Simulation summary

Task: estimate the optB88-vdW result for ZrNbO4 (P4/mmm) (+1.12% shear strain between [110] and [001]).
Answer: density of states within about 0.2 eV of the Fermi energy 0.725 states/eV per atom

Task: estimate the LAK result for Ni3Zn3GaSb (#38) ((001) biaxial strain, ε = -1.2%).
Answer: density of states within about 0.2 eV of the Fermi energy 0.395 states/eV per atom

Q: What does HSEsol give for Na3PS2Se2 (#4) (remark: doubtful: it includes the strain energy of another functional's geometry)?
A: The total-energy difference E − E(ordered Fmm2) is 6.117 meV/atom.

Task: estimate the GGA-PBEsol result for BaAuBi (P63/mmc) (on the lattice of BaAgBi).
Answer: C44 21.92 GPa, Hill-averaged Poisson ratio 0.263, longitudinal wave speed cL in a polycrystal 2.806 km s⁻¹, polycrystalline transverse sound velocity 1.592 km s⁻¹ and Debye temperature from elastic wave velocities 166.2 K

Q: What does PET-OMat-S (machine-learned potential) give for Al4PSb3 (#25) ((001) biaxial strain, ε = +1%) (remark: without LO-TO splitting)?
A: The ω_max(Γ) is 380 cm⁻¹.

Q: What does PBE+D3(BJ) give for NaTl-type NaIn?
A: The density of states within about 0.2 eV of the Fermi energy is 0.223 states/eV per atom and the ⟨vF⟩ is 7.393 10⁵ m/s.

Task: estimate the MACE-MPA-0 (machine-learned potential) result for barium gallate (#9).
Answer: modulus of rigidity (Hill average) 32.91 GPa, Young's modulus (Voigt–Reuss–Hill average) 85.66 GPa, Hill-averaged Poisson ratio 0.301, longitudinal wave speed cL in a polycrystal 4.866 km s⁻¹, polycrystalline transverse sound velocity 2.595 km s⁻¹ and Debye temperature from elastic wave velocities 338.7 K

Task: estimate the GGA-PBE result for rock-salt LaSe (Fm-3m).
Answer: V/N 28.4 A^3/atom
In experiments on LaSe (Fm-3m), the volume is 27.60 Å³/atom (diffraction).